First-principles data

Crystal & Space group & System & experimental value & Method & Remark & Result \\
\hline
β′-ZnAg & - & - & - & LDA & - & density of electronic states g(E) within roughly 0.2 eV on either side of the Fermi level 0.244 states/eV per atom; average Fermi velocity 14.65 10⁵ m/s \\
cubic Co₄NbTi & F4̄3m & biaxial ε∥ = -1.5%, (110) plane & - & revPBE & - & density of electronic states g(E) within roughly 0.2 eV on either side of the Fermi level 1.474 states/eV per atom \\
orthorhombic NiHfSi₂ & Pmn2₁ & - & - & PBE & - & density of electronic states g(E) within roughly 0.2 eV on either side of the Fermi level 0.294 states/eV per atom \\
cubic OsK₂Br₆ & - & - & - & RPBE & - & density of electronic states g(E) within roughly 0.2 eV on either side of the Fermi level 0.530 states/eV per atom; spin polarization near EF -98.83 %; largest single-site spin moment (m_max) 1.313 μB \\
InGaAsBi & Cm & - & - & r2SCAN & doubtful & density of electronic states g(E) within roughly 0.2 eV on either side of the Fermi level 0.038 states/eV per atom \\
ordered VS₁.₅Se₀.₅ & - & 2D sheet & - & PBEsol & - & density of electronic states g(E) within roughly 0.2 eV on either side of the Fermi level 0.534 states/eV per atom; spin polarization near EF -10.55 %; largest single-site spin moment (m_max) 0.712 μB \\
SnGe & F-43m & at 4 GPa & - & PBEsol & - & density of electronic states g(E) within roughly 0.2 eV on either side of the Fermi level 0.022 states/eV per atom \\
rhombohedral AgNi & R3̄m & +1% strain applied along the [0001] axis & - & MS2 & doubtful & density of electronic states g(E) within roughly 0.2 eV on either side of the Fermi level 1.002 states/eV per atom \\
tetragonal Ni₂CoGe₆ & I4/mmm & lattice fixed to that of CoNi₂Si₆ & - & r²SCAN+rVV10 & - & density of electronic states g(E) within roughly 0.2 eV on either side of the Fermi level 0.194 states/eV per atom \\
cubic perovskite BiKO₃ & - & - & - & PBEsol & - & density of electronic states g(E) within roughly 0.2 eV on either side of the Fermi level 0.425 states/eV per atom \\
Mo2ReS6 & P3m1 & at 1 GPa & - & r²SCAN+rVV10 & - & density of electronic states g(E) within roughly 0.2 eV on either side of the Fermi level 0.268 states/eV per atom; spin polarization near EF 61.64 % \\
trigonal ReSnS₃Se & P3m1 & ε = +2.4% along [0001], all other strain components zero & - & optB86b-vdW & - & density of electronic states g(E) within roughly 0.2 eV on either side of the Fermi level 0.507 states/eV per atom \\
rhombohedral CoCdO₂ & R3m & - & - & PBEsol & not the ground state; doubtful & density of electronic states g(E) within roughly 0.2 eV on either side of the Fermi level 0.639 states/eV per atom; spin polarization near EF -92.31 % \\
VN & P63/mmc & started as P63/mmc & - & LDA & - & density of electronic states g(E) within roughly 0.2 eV on either side of the Fermi level 0.385 states/eV per atom \\
monoclinic VNb₂TaC₂ & Cm & +2.4% strain applied along the [100] axis & - & r2SCAN & - & density of electronic states g(E) within roughly 0.2 eV on either side of the Fermi level 0.311 states/eV per atom; strain energy per atom 4.218 meV/atom; uniaxial stress (tension positive) 4.787 GPa \\
WZrS4 & P-6m2 & on the lattice of WMoS4 & - & r²SCAN+rVV10 & doubtful & density of electronic states g(E) within roughly 0.2 eV on either side of the Fermi level 0.122 states/eV per atom \\
GaAlBi2 & Pmc21 & - & - & AM05 & doubtful & density of electronic states g(E) within roughly 0.2 eV on either side of the Fermi level 0.036 states/eV per atom \\
hexagonal AlNbTiC & P6̄m2 & biaxial ε∥ = +0.5%, (0001) plane & - & PBEsol & - & density of electronic states g(E) within roughly 0.2 eV on either side of the Fermi level 0.353 states/eV per atom; strain energy per atom 0.801 meV/atom; avg. in-plane stress (+ = tension) 1.774 GPa \\
orthorhombic Al₂LaYSi₂ & Imm2 & - & - & PBE & doubtful & density of electronic states g(E) within roughly 0.2 eV on either side of the Fermi level 0.159 states/eV per atom \\
monoclinic NiTiHf₂Si₄ & Pm & shear strain of +3.6% between the [100] and [010] directions & - & r2SCAN & - & density of electronic states g(E) within roughly 0.2 eV on either side of the Fermi level 0.518 states/eV per atom; strain energy per atom 5.560 meV/atom; shear stress τ 3.149 GPa \\
cubic IrMo₂ & Fm3̄m & lattice fixed to that of Mo₂Co & - & PBEsol & - & density of electronic states g(E) within roughly 0.2 eV on either side of the Fermi level 0.771 states/eV per atom; average Fermi velocity 4.724 10⁵ m/s \\
CoNi2Cu2 & R-3m & - & - & PBEsol & - & density of electronic states g(E) within roughly 0.2 eV on either side of the Fermi level 0.967 states/eV per atom; spin polarization near EF -64.24 %; largest single-site spin moment (m_max) 1.646 μB \\
NiAs-type NiSe & - & - & - & PBEsol & - & density of electronic states g(E) within roughly 0.2 eV on either side of the Fermi level 0.628 states/eV per atom; average Fermi velocity 4.183 10⁵ m/s \\
cubic BiFePb₂O₆ & Fm3̄m & - & - & PBEsol & not the ground state; doubtful & density of electronic states g(E) within roughly 0.2 eV on either side of the Fermi level 0.186 states/eV per atom; spin polarization near EF -77.96 % \\
tetragonal Al₂CuCo & P4/mmm & ε = +1.5% along [100], all other strain components zero & - & PBE & - & density of electronic states g(E) within roughly 0.2 eV on either side of the Fermi level 0.355 states/eV per atom; average Fermi velocity 6.117 10⁵ m/s; spin polarization near EF 1.10 %; largest single-site spin moment (m_max) 0.554 μB; strain energy per atom 1.767 meV/atom; uniaxial stress (tension positive) 3.048 GPa \\
rhombohedral ordered Hf₀.₅Ti₀.₅Se₂ & R3̄m & external pressure of 6 GPa & - & LDA & - & density of electronic states g(E) within roughly 0.2 eV on either side of the Fermi level 0.557 states/eV per atom \\
GeGaSbS4 & I-4m2 & - & - & PBEsol & - & density of electronic states g(E) within roughly 0.2 eV on either side of the Fermi level 0.134 states/eV per atom \\
CuSn3 & Pm-3m & - & - & PBEsol & - & density of electronic states g(E) within roughly 0.2 eV on either side of the Fermi level 0.442 states/eV per atom \\
hexagonal Fe₂AsBr & P6̄m2 & external pressure of 15 GPa & - & PBE & - & density of electronic states g(E) within roughly 0.2 eV on either side of the Fermi level 0.898 states/eV per atom; average Fermi velocity 1.850 10⁵ m/s; spin polarization near EF -44.90 %; largest single-site spin moment (m_max) 1.496 μB \\
ZrAl & P4/mmm & - & - & PBEsol & - & density of electronic states g(E) within roughly 0.2 eV on either side of the Fermi level 0.747 states/eV per atom; average Fermi velocity 4.909 10⁵ m/s \\
hexagonal GaBe₃ & P6̄m2 & - & - & r2SCAN & - & density of electronic states g(E) within roughly 0.2 eV on either side of the Fermi level 0.190 states/eV per atom \\
stannite SnMnCu₂S₄ & I4̄2m & biaxial ε∥ = -1.5%, (100) plane & unstrained SnMnCu2S4 (I-42m): ordered moment = 4.28 μB (single crystal, for Mn, 2 K, single-crystal neutron diffraction) & WC & - & density of electronic states g(E) within roughly 0.2 eV on either side of the Fermi level 0.111 states/eV per atom; spin polarization near EF 15.40 %; largest single-site spin moment (m_max) 4.223 μB \\